Calculated properties

Formula & Symmetry & System & Theory & Remark & Result & expt. \\
\hline
RbMg4P2Bi & P4/mmm & - & HSE06 hybrid DFT & - & theoretical band gap 1.20 eV & - \\
Ag4TiTe4 & I-42m & - & r2SCAN meta-GGA & - & mean electron effective mass 1.01 m_e & - \\
post-perovskite MgGeO3 & Cmcm & - & DFT (PBEsol) & - & formation energy -2.15 eV/atom & MgGeO3 (phase not stated): formation enthalpy = -2.5046 eV/atom (298 K) \\
YLuZrP3 & Cmcm & - & r2SCAN+SOC & - & formation energy -1.73 eV/atom & - \\
LiSrBi & P4/nmm & - & PET-OMat-S (machine-learned potential) & - & bulk modulus 29 GPa & - \\
TaRu5 & P-62m & - & DFT (PBEsol) & - & phonon-limited resistivity at 300 K 28.6 μΩ cm & - \\
ordered Al0.5In0.5P0.5As0.25Sb0.25 & P1 & - & PBEsol+D3 & - & hole mass (harmonic mean over directions) 0.158 m_e & - \\
Au3AsSe4 & P-43m & - & PET-MAD-S 1.6 (machine-learned potential) & without LO-TO splitting & highest zone-center phonon frequency 138 cm-1 & - \\
Mg3Ti3In2 & Amm2 & - & optB88-vdW & - & density of states within about 0.2 eV of the Fermi level 0.778 states/eV per atom & - \\
CdIrNiPb & F-43m & - & SevenNet-0 (machine-learned potential) & doubtful: the cell is unstable against strain in DFT & shear modulus (Hill average) 17.63 GPa; Young's modulus (Hill average) 50.58 GPa; elastic constant C11 136.5 GPa; elastic constant C12 124.2 GPa; elastic constant C44 34.48 GPa; Poisson's ratio (Hill average) 0.434 & - \\
CaHfCu2 & P4/mmm & - & PET-OMat-S (machine-learned potential) & - & bulk modulus 66 GPa & - \\
TiRuIrIn & F-43m & - & DFT (PBEsol) & - & formation energy -0.52 eV/atom & - \\
TiSi2-type RuAl2 & - & uniaxially strained by +0.75% along [010] & DFT-LDA & - & energy relative to the unstrained cell 0.729 meV/atom; uniaxial stress, positive in tension 2.309 GPa & - \\
SrMg2Si2 & I4/mmm & at the lattice parameters of BaMg2Si2 & SCAN+rVV10 & - & density of states within about 0.2 eV of the Fermi level 0.210 states/eV per atom & - \\
ordered Mg0.375Zn0.625S0.625Te0.375 & P3m1 & - & PET-OMat-S (machine-learned potential) & - & elastic constant C44 16.36 GPa; Poisson's ratio (Hill average) 0.320; longitudinal speed of sound in a polycrystal 4.427 km/s; transverse speed of sound in a polycrystal 2.280 km/s; elastic Debye temperature 260.6 K & - \\
Rb2SrSnS4 & I-42m & - & LDA+SOC & - & theoretical smallest direct gap 2.187 eV & - \\
NaAlSe2 & R-3m & - & r2SCAN meta-GGA & - & mean electron effective mass 0.37 m_e & - \\
Cd2Al2Se5 & P-3m1 & at the lattice parameters of Mg2Al2Se5 & rVV10 & - & theoretical band gap 0.27 eV & - \\
TaS2 & R-3m & - & r2SCAN+D3(BJ) & - & volume 19.7 Å³/atom & TaS2 (Fmm2): volume = 35.06 Å³/atom (diffraction) \\
anticotunnite Li2O & - & +1.2% biaxial strain parallel to (001) & r2SCAN meta-GGA & - & longest distance from Li to its first shell of neighbours 2.104 Å; strain normal to the (001) plane -0.596 % & - \\
Al3Ge & Pm-3m & - & DFT-LDA & - & density of states within about 0.2 eV of the Fermi level 0.425 states/eV per atom & - \\
NaPS2 & C2/c & - & DFT (PBEsol) & - & mean electron effective mass 0.44 m_e & - \\
CsRbSn2O3 & C2 & at the lattice parameters of CsKSn2O3 & DFT (PBEsol) & doubtful & mean electronic relative permittivity 4.931; long-wavelength refractive index (mean over directions) 2.221 & - \\
NaO & P-6m2 & - & DFT (PBEsol) & - & volume 12.6 Å³/atom & NaO (P-62m): volume = 12.40 Å³/atom (diffraction) \\
NaIrSeS & Cm & - & RPA@r2SCAN & - & energy of mixing from NaIrS2 and NaIrSe2 in the R-3m structure 18.35 meV/atom & - \\
CaFe2Al3 & P4/mmm & - & r2SCAN+rVV10 & doubtful: it includes the strain energy of another functional's geometry & formation energy -0.15 eV/atom & - \\
SrMgTe2 & R-3m & - & DFT (PBEsol) & - & volume 30.6 Å³/atom & - \\
rock-salt PbSe & Fm-3m & +1.2% biaxial strain parallel to (110) & DFT-LDA & - & lowest optical phonon at the zone centre (negative if imaginary) 36.37 cm⁻¹ & - \\
Cd2HfSnO6 & R3 & +3% biaxial strain in the (0001) plane & r2SCAN meta-GGA & without LO-TO splitting & highest zone-center phonon frequency 714 cm-1 & - \\
LuAg2GaS4 & I-4 & - & DFT (PBEsol) & - & lowest optical phonon at the zone centre (negative if imaginary) 27.32 cm⁻¹ & - \\
LaLu3Se4F4 & Imm2 & at the lattice parameters of LaLu3S4F4 & HSE06 hybrid DFT & - & theoretical smallest direct gap 2.549 eV & - \\
CaPdAs & P-6m2 & - & SevenNet-l3i5 (machine-learned potential) & - & volume 21.8 Å³/atom & - \\